* NbPt (P63/mmc), on the lattice of NbCu: r²SCAN calculated band gap 0.00 eV [measured: unstrained NbPt (phase not stated): band gap 0 eV (a metal, no gap)]
* TaP (tantalum phosphide) (P-6m2), lattice parameters set to MoP values: LDA (VWN) calculated band gap 0.00 eV [measured: unstrained TaP (I41md): band gap 0 eV (metallic, no gap)]
* MgSc2C2 (P-3m1): r²SCAN calculated band gap 0.00 eV
* AlBPSb (P3m1): GW (G0W0@PBEsol) calculated band gap 1.19 eV
* GaP (gallium phosphide), ε_biax = +0.8% in the (001) plane: GW (G0W0@LDA) calculated band gap 2.11 eV [measured: unstrained GaP (zinc blende, F-43m): band gap 2.26 eV (indirect)]
* antifluorite Na2Se: PBE0@PBE calculated band gap 3.62 eV
* AlIn2As2Sb (I-4m2): PBEsol0 calculated band gap 1.15 eV
* rock-salt HfN (Fm-3m), +3% uniaxial deformation along [001]: PBEsol calculated band gap 0.00 eV [measured: unstrained HfN (Fm-3m): band gap 0 eV (a metal, no gap)]
* zinc-blende AlP: mBJ calculated band gap 2.41 eV [measured: band gap 2.45 eV (300 K, indirect absorption edge)]
* SiSn (P-6m2), +1.5% biaxial strain in the (0001) plane: HSE06 calculated band gap 0.46 eV
* YPt2Sn (Fm-3m): PBEsol calculated band gap 0.00 eV
* B2PSb (P-4m2), at 4 GPa: PBEsol calculated band gap 0.45 eV
* NaCl (sodium chloride), -0.8% uniaxial deformation along [110]: HSE06@PBE calculated band gap 6.48 eV [measured: unstrained NaCl (Fm-3m): band gap 9.0 eV]
* SnSi3O8 (Immm): PBEsol calculated band gap 3.52 eV
* BeCdSSe (P3m1): HSEsol calculated band gap 2.87 eV
* YScInN3 (P3m1): PBE0 calculated band gap 2.96 eV
* Rb (Im-3m), biaxially strained by +1.6% in the (001) plane, cell otherwise fixed: PBE+SOC calculated band gap 0.00 eV [measured: unstrained Rb (Im-3m): band gap 0 eV (a metal, no gap)]
* Al2InPAs2 (P3m1), -0.75% uniaxial deformation along [1-100]: HSE06@PBE calculated band gap 1.49 eV
* wurtzite BeO, ε_biax = -1% in the (0001) plane: GW (G0W0@PBEsol) calculated band gap 10.57 eV [measured: unstrained BeO (wurtzite, P63mc): band gap 10.6 eV]
* InAlN2 (R3m), +1.5% biaxial strain in the (0001) plane: r2SCAN+rVV10 calculated band gap 1.22 eV [measured: Al0.5In0.5N (alloy, wurtzite, P63mc): optical gap 2.56 eV (film, sputtered on sapphire, degenerate n-type 10^20-10^21 cm-3, Burstein-Moss shifted)]
* cubic Mg2Si, +1.5% uniaxial deformation along [001]: HSE06 calculated band gap 0.55 eV [measured: unstrained Mg2Si (antifluorite, Fm-3m): band gap 0.77 eV (0 K)]
* fluorite CaF2, under an applied pressure of 20 GPa: GW (G0W0@PBE) calculated band gap 11.57 eV [measured: CaF2 (Fm-3m) at ambient pressure: band gap 12.1 eV (bulk)]
* ScInAlN3 (P3m1), +3% uniaxial strain along [0001]: GW (G0W0@PBEsol) calculated band gap 2.70 eV
* NaTl-type AlLi: LDA calculated band gap 0.00 eV [measured: band gap 0 eV (NaTl type, metallic, no gap)]
* CdP2O6 (P-31m): HSE06 calculated band gap 6.13 eV
* Pb2CdS2Se (P-3m1): GW (G0W0@PBE) calculated band gap 0.99 eV
* WHf2CN2 (P3m1): r²SCAN calculated band gap 0.00 eV
* Al2GaP2Sb (P3m1): LDA calculated band gap 0.17 eV
* rock-salt CaSe (Fm-3m), under an applied pressure of 4 GPa: HSE06 calculated band gap 2.73 eV [measured: CaSe (NaCl structure, Fm-3m) at ambient pressure: band gap 3.85 eV (2 K, indirect, X-Gamma)]
* AlSrGeH (P3m1), ε_biax = +1% in the (0001) plane: HSE06@PBE calculated band gap 1.04 eV
* ringwoodite (Mg2SiO4), ε_biax = +0.8% in the (001) plane: PBE calculated band gap 4.97 eV [measured: unstrained Mg2SiO4 (forsterite, Pnma): optical gap 7.5 eV (single crystal, onset of absorption, possibly excitonic, band gap may be higher, optical transmission)]
* In2MgGeN4 (I-4): HSE06@PBE calculated band gap 1.92 eV